Computed values

alpha-CsPbI3, P = 0.5 GPa / DFT (LDA) / average volume per atom: 45.9 Å3/atom [measured: CsPbI3 (Pnma) at ambient pressure: volume 47.46 Å³/atom (295 K, diffraction)]
chromium nitride (CrN) (No. 139), biaxially strained by +2.4% in the (001) plane / DFT (LDA) / lattice parameter a: 2.912 angstrom / c-axis lattice parameter: 3.979 angstrom / calculated density: 6.496 g cm⁻³ / ⟨d_NN⟩: 1.990 angstrom / shortest N nearest-neighbour distance: 1.990 angstrom / longest center-to-vertex distance in the N coordination polyhedron: 2.059 angstrom [measured: unstrained CrN (fcc, Fm-3m): density 6.12 g/cm³]
CdI2-type MgI2 / r2SCAN+D3(BJ) / average volume per atom: 34.4 Å3/atom [measured: volume 34.18 Å³/atom (150 K, diffraction)]
calcium hydride (CaH2) (No. 225), P = 16 GPa / r2SCAN0 / calculated VBM–CBM gap: 1.43 eV
zirconium titanium niobium nitride (ZrTi3Nb2N6) (No. 123), [100] axis strained by +4.5%, remaining dimensions unchanged / DFT (r2SCAN) / near-Fermi-level density of states (DOS, window half-width ≈ 0.4 eV): 0.468 states/eV per atom / elastic strain energy: 30.77 meV/atom / tension-positive uniaxial stress: 20.25 GPa
iridium nickel silicide (IrNi3Si8) (No. 123) / DFT (PBE) / enthalpy of formation: -0.40 eV atom⁻¹
TiSiO4 (No. 216), +2.4% shear, axes [110] and [001] / DFT (PBE) (remark: without LO-TO splitting) / ω_max(Γ): 1052 1/cm
indium gallium sulfide (InGaS2), freestanding sheet, cell parameters taken from InGaSe2 / revTPSS (remark: doubtful) / VBM depth below vacuum: 6.15 eV